{"formula": "GeSiAs2O", "sg": "Cc, monoclinic", "xc": "DFT-PBEsol", "bulk elastic modulus [GPa]": 29}
{"formula": "CdPtF6", "sg": "R-3, rhombohedral", "xc": "DFT-PBEsol", "volume per atom [A^3/atom]": 13.8, "observed": "volume 13.82 Å³/atom (diffraction)"}